Computed values

compound & symmetry & case & experiment & functional & remark & average volume per atom [Å3/atom] \\
\hline
ZrCu$_{2}$Cd & Fm$\bar{3}$m, no. 225 & - & - & MACE-MPA-0 (machine-learned potential) & - & 16.6 \\
YScV$_{2}$Si$_{4}$S$_{4}$ & I4mm, no. 107 & - & - & PBEsol & - & 15.6 \\
SnS & P6$_{3}$mc, no. 186 & - & SnS (Pnma): volume 24.31 Å³/atom (diffraction) & rev-vdW-DF2 & doubtful & 26.3 \\
Ca$_{2}$CrSbO$_{6}$ & P2$_{1}$/m, no. 11 & - & - & PBE+U & - & 12.0 \\
Zr3N4 & Fd-3m & - & Zr3N4 (I-43d): volume 10.94 Å³/atom (diffraction) & PET-MAD-S 1.6 (machine-learned potential) & - & 13.6 \\
ordered MoS$_{1.5}$Se$_{0.5}$ & Cm, no. 8 & - & - & GFN1-xTB (tight binding) & doubtful: it relaxed to a cell whose proportions differ from the given one's by over 8% & 18.2 \\
LiZnPS$_{4}$ & I$\bar{4}$, no. 82 & external pressure of 0.5 GPa & LiZnPS4 (I-4) at ambient pressure: volume 20.96 Å³/atom (diffraction) & MACE-MPA-0+D3(BJ) (machine-learned potential) & - & 20.0 \\
SnGe$_{2}$N$_{4}$ & Imma, no. 74 & (001) plane strained biaxially by +2% & - & PBEsol & - & 11.3 \\